Si<sub>2</sub>Ge<sub>2</sub>SSe<sub>7</sub> (Cm, #8)
functional: rev-vdW-DF2
density: 4.938 g/cm3
average distance from each atom to its closest neighbor: 2.463 angstrom
lattice parameter a: 25.15 angstrom
b-axis length: 3.512 angstrom
cell length c: 6.166 angstrom
conventional unit-cell parameter β: 103.9 deg

InP3O9 (Cc)
functional: DFT-PBE
mean atomic volume: 13.9 Å3/atom
experimental value: volume 13.12 Å³/atom (diffraction)

B2 AuMg
functional: r2SCAN+rVV10
mean atomic volume: 17.3 Å3/atom
experimental value: volume 17.48 Å³/atom (diffraction)

Zn<sub>5</sub>MgO<sub>6</sub> (Cm, #8)
functional: DFT-PBE
effective mass of electrons: 0.19 m_0

rock-salt VN (Fm-3m, #225)
functional: DFT-r2SCAN
lattice parameter a: 4.106 angstrom
density: 6.233 g/cm3
average distance from each atom to its closest neighbor: 2.053 angstrom
experimental value: a = 4.129 Å (fcc), density 6.13 g/cm³ (298 K)

In3GaP3Bi (Pmm2)
functional: PET-MAD-S 1.6 (machine-learned potential)
bulk modulus B: 57 GPa

B2S2Te (I41md), at 4.5 GPa
functional: HSE06@PBE
calculated lowest direct bandgap: 2.693 eV

Al<sub>2</sub>GaInP<sub>4</sub> (R3m, #160), +1.5% uniaxial deformation along [0001]
functional: DFT-PBEsol
lattice parameter a: 3.919 angstrom
cell length c: 78.37 angstrom
density: 3.464 g/cm3
average distance from each atom to its closest neighbor: 2.394 angstrom
min. Al–1NN distance: 2.371 angstrom
first-shell Al bond distance (max.): 2.394 angstrom

SnGeS<sub>2</sub> (P4/mmm, #123)
functional: DFT (LDA)
bulk modulus B: 67 GPa

TiNbSi<sub>4</sub> (C2/m, #12)
functional: DFT (LDA)
density: 4.981 g/cm3
average distance from each atom to its closest neighbor: 2.474 angstrom
lattice parameter a: 13.55 angstrom
b-axis length: 3.497 angstrom
cell length c: 7.122 angstrom
conventional unit-cell parameter β: 90.07 deg

Cd<sub>5</sub>S<sub>3</sub>Se<sub>2</sub> (R3m, #160)
functional: DFT-PBE
remark: doubtful: it includes the strain energy of another functional's geometry
ΔH<sub>f</sub>: -0.61 eV per atom

Pd<sub>3</sub>Rb<sub>2</sub>Se<sub>4</sub> (Fddd, #70), -0.5% uniaxial deformation along [010]
functional: DFT-HSE06
calculated lowest direct bandgap: 1.846 eV

WMoSe2Te2 (P-6m2), +0.5% biaxial strain in the (0001) plane
functional: MACE-MPA-0+D3(BJ) (machine-learned potential)
strain energy per atom: 0.541 meV per atom
direction-averaged in-plane stress σ<sub>ip</sub> (positive for tension): 0.770 GPa

Bi<sub>3</sub>SbTe<sub>6</sub>, free-standing 2D crystal
functional: optB86b-vdW
electron affinity χ: 4.51 eV

Mo<sub>2</sub>W<sub>2</sub>Se<sub>3</sub>Te<sub>5</sub> (Pm, #6), (001) biaxial strain, ε = +0.75%
functional: optB88-vdW
density of electronic states g(E) within roughly 0.4 eV on either side of the Fermi level: 0.310 states/eV per atom

TiZrPb<sub>2</sub>O<sub>6</sub> (Pmm2, #25)
functional: WC
remark: doubtful
harmonic average of the effective mass of holes over crystal directions: 0.512 m_0

Ti<sub>3</sub>O<sub>5</sub> (C2/m, #12)
functional: SCAN
remark: doubtful
density of electronic states g(E) within roughly 0.4 eV on either side of the Fermi level: 0.387 states/eV per atom

Sn4C3Ge (P3m1), -1.5% biaxial strain in the (11-20) plane
functional: PW91
density of electronic states g(E) within roughly 0.2 eV on either side of the Fermi level: 0.202 states/eV per atom
strain energy per atom: 3.695 meV per atom
direction-averaged in-plane stress σ<sub>ip</sub> (positive for tension): -2.351 GPa

SnGeSi<sub>2</sub>O<sub>8</sub> (Amm2, #38)
functional: DFT-r2SCAN
calculated band gap: 2.51 eV

Sn<sub>2</sub>S<sub>3</sub>Se (P3m1, #156), (11-20) biaxial strain, ε = -3%
functional: PBE0@PBE
calculated band gap: 1.53 eV

LaBiFe2O6 (R3), -4.5% biaxial strain in the (11-20) plane
functional: DFT-PBE
largest on-site spin moment: 3.599 μB
strain energy per atom: 32.50 meV per atom
direction-averaged in-plane stress σ<sub>ip</sub> (positive for tension): -9.727 GPa

TiP<sub>2</sub>S<sub>6</sub> (Fdd2, #43)
functional: DFT-HSE06
calculated band gap: 2.43 eV

wurtzite HgSe (P63mc), on the lattice of CdSe
functional: DFT-PBEsol
average distance from each atom to its closest neighbor: 2.635 angstrom
average of the 4 shortest interatomic distances from the Hg site: 2.638 angstrom

AlLiH<sub>4</sub> (P-43m, #215), (110) biaxial strain, ε = +0.75%
functional: DFT-PBEsol
ε<sub>s</sub>: 12.3

MoWN<sub>2</sub> (P-6m2, #187), +2.4% equibiaxial strain in (0001), other strain components zero
functional: vdW-DF-C09
density of electronic states g(E) within roughly 0.4 eV on either side of the Fermi level: 0.469 states/eV per atom

Se (P3121), +3% biaxial strain in the (0001) plane
functional: PBE+D3(BJ)
remark: doubtful
mean electronic dielectric constant ε<sub>∞</sub>: 16.66
experimental value: unstrained Se (P3121): electronic permittivity 13.3 (along c, 298 K, crystalline)

PbCdO<sub>2</sub>, free-standing 2D crystal
functional: DFT-PBE
remark: without LO-TO splitting
highest optical phonon frequency at Γ: 476 cm⁻¹

TiCu (R-3m)
functional: DFT-r2SCAN
lowest optical-branch frequency at the BZ center (negative for an imaginary mode): 111.3 cm⁻¹

2H-NbS<sub>2</sub>, under 4 GPa
functional: PBE+D3(BJ)
lowest optical-branch frequency at the BZ center (negative for an imaginary mode): 21.43 cm⁻¹

LaRu4P12 (Im-3), -0.5% biaxial strain in the (001) plane
functional: DFT-PBEsol
mean atomic volume: 15.2 Å3/atom

Be<sub>2</sub>Cd<sub>3</sub>S<sub>5</sub> (R3m, #160)
functional: PET-OMat-S (machine-learned potential)
stiffness matrix element C44: 21.50 GPa

ReNbS<sub>4</sub> (P-6m2, #187), under 2 GPa
functional: DFT (LDA)
calculated band gap: 0.00 eV
experimental value: ReNbS4 (alloy, P-6m2): optical gap 1.03 eV (1 layer, FTIR absorption onset)